## Zn3NCl3 (Pm-3m)
DFT-PBE results
remark: doubtful
density of states within about 0.2 eV of the Fermi level: 0.023 states/eV per atom

## Al4PAs2Sb (Pmm2)
PET-MAD-S 1.6 (machine-learned potential) results
remark: without LO-TO splitting
top optical phonon: 408 cm-1

## HfCo6Si2Ge4 (P-6m2)
DFT (LDA) results
density of states within about 0.4 eV of the Fermi level: 0.647 states/eV per atom

## Ag2Cl3 (R-3c)
PBE+D3(BJ) results
remark: doubtful: it includes the strain energy of another functional's geometry
energy of formation: -0.47 eV/atom

## GeSb2SeTe3, 2D form, -1% uniaxial strain along a shortest lattice vector
DFT-HSE06 results
remark: doubtful: the k-points may have missed a band edge, or a crossing of bands
ionization energy: 5.07 eV

## NaLiBi2O6 (R3)
DFT-r2SCAN results
remark: doubtful
hole mass (harmonic mean over directions): 6.223 m_e

## Mn2SSe (R-3m), spins ferromagnetic
DFT-PBE results
volume: 17.8 Å³/atom

## CdSiN2 (P-6m2)
PBE+D3(BJ) results
density of states within about 0.2 eV of the Fermi level: 0.493 states/eV per atom
mean Fermi velocity: 3.809 10⁵ m/s

## In5ScN6 (R3)
GFN1-xTB (tight binding) results
elastic constant C44: 22.34 GPa
Poisson's ratio (Hill average): 0.343
longitudinal speed of sound in a polycrystal: 4.170 km/s
transverse speed of sound in a polycrystal: 2.040 km/s
elastic Debye temperature: 279.6 K

## MgZn5O6 (R3), -3% biaxial strain in the (10-10) plane
DFT-PBEsol results
mean electron mass: 0.19 m_e

## TiHfSi4 (F222)
DFT-r2SCAN results
remark: doubtful: it includes the strain energy of another functional's geometry
energy of formation: -0.47 eV/atom

## Ga5Te3S2 (I4/mmm), at 4 GPa
DFT (LDA) results
density of states within about 0.2 eV of the Fermi level: 0.335 states/eV per atom

## zinc silicon nitride (R3m)
DFT-PBEsol results
elastic Debye temperature: 666.7 K

## TiMoCo2 (Fm-3m)
PET-OMat-S (machine-learned potential) results
energy of formation: -0.08 eV/atom

## ScGaAlN3 (Imm2)
MACE-MPA-0 (machine-learned potential) results
energy of formation: -1.02 eV/atom

## FeB-type YPt, -1.2% uniaxial strain along [001]
DFT-r2SCAN results
lattice constant a: 7.087 Å
lattice constant b: 4.522 Å
lattice constant c: 5.497 Å
density: 10.71 g/cm³
mean distance to the nearest neighbour: 2.860 Å
shortest distance from Pt to its first shell of neighbours: 2.860 Å

## GeSi3O8 (P2/m), +2% biaxial strain in the (010) plane, other dimensions held
DFT-PBEsol results
hole mass (harmonic mean over directions): 1.306 m_e
energy relative to the unstrained cell: 10.82 meV/atom
mean in-plane stress, positive in tension: 9.856 GPa

## GeSi2C2Sn (Imm2), +0.75% biaxial strain in the (010) plane
DFT-PBEsol results
calculated band gap: 0.00 eV

## cubic SrF2 (Fm-3m)
SCAN results
volume: 16.1 Å³/atom
experimental value: volume 16.26 Å³/atom (diffraction)

## TiSi3O8 (P-4m2), P-4m2 order
MACE-MPA-0 (machine-learned potential) results
volume: 19.0 Å³/atom

## Cd4ZnS5 (Imm2)
DFT-PBE results
lowest optical phonon at the zone centre (negative if imaginary): 42.67 cm⁻¹

## L12 TaIr3
DFT-PBEsol results
energy of formation: -0.69 eV/atom

## In2GaAlS6 (P-6m2)
HSE06@PBE results
calculated smallest direct gap: 1.316 eV

## monoclinic InGaO3 (C2/m), +1.6% biaxial strain in the (001) plane
DFT (LDA) results
mean electron mass: 0.19 m_e